α-Bi2SeO5 [Aem2], +1.6% biaxial strain in the (100) plane | r2SCAN+D3(BJ) | mean atomic volume: 16.1 A^3/atom; vs observed: unstrained Bi2SeO5 (Aem2): volume 15.91 Å³/atom (293 K, diffraction)
GaBAsSb [Cc] | GGA-PBEsol | transverse wave speed c_T in a polycrystalline solid: 3.214 km/s | elastic Debye temperature θ_D: 390.4 K
MgZn3S3Se [R3m] | r²SCAN | mean atomic volume: 21.1 A^3/atom
HgMg2S3 [Cc] | GGA-PBEsol | Γ-point frequency of the computational cell's topmost phonon branch: 349.3 cm⁻¹
PdCuGa2 [P4/mmm], on the lattice of PdCuAl2 | optB88-vdW | density of states N(E) averaged over approximately E_F ± 0.2 eV: 0.238 states/eV per atom
VLiTe2 [P63/mmc], under biaxial strain of +1% in the (0001) plane | BEEF-vdW | calculated electronic band gap: 0.20 eV
In2Zn2CdO6 [R3m], under biaxial strain of -1.5% in the (11-20) plane | HSE | mean atomic volume: 13.3 A^3/atom
Bi2CoO6 [P-31m], uniaxially strained by +1.6% along [0001] | r²SCAN (remark: doubtful: two programs disagree under PBEsol) | density of states N(E) averaged over approximately E_F ± 0.2 eV: 0.286 states/eV per atom | DOS spin polarization near E_F: -94.47 % | highest spin magnetic moment among all atomic sites: 2.710 μ_B | σ (uniaxial, tension positive): 1.670 GPa
W3Nb2Ta [P4/mmm] | GGA-PBEsol | ρλ along the c-axis: 7.418 10⁻¹⁶ Ω m²
Rh3BaB2 [P6/mmm], under biaxial strain of +2% in the (0001) plane | mBEEF | mean atomic volume: 14.3 A^3/atom
PbNa2GeSe4 [Cm] | r2SCAN+rVV10 | calculated electronic band gap: 1.67 eV
Cu2TiCa [P4/mmm] | LDA | mean atomic volume: 16.4 A^3/atom
Mg2Zn4Se5Te [P3m1] | PET-OMat-S (machine-learned potential) | G_VRH: 19.87 GPa | VRH Young's modulus: 52.44 GPa | C11: 77.73 GPa | C12: 37.15 GPa | C13: 29.04 GPa | C33: 89.92 GPa
K2MgZnSTe2 [Cm] | r²SCAN (remark: without LO-TO splitting) | maximum zone-center phonon frequency (no LO-TO splitting): 392 cm⁻¹
Sn3Mg3S2Se4 [P-3m1] | GGA-PBEsol | ΔH_f: -0.86 eV atom⁻¹
AlIn3AsSb3 [P3m1], at the lattice parameters of Ga3AlAsSb3 | r²SCAN | mean nearest-neighbor separation: 2.577 Å | average distance from the In site to its 4 nearest neighbors: 2.633 Å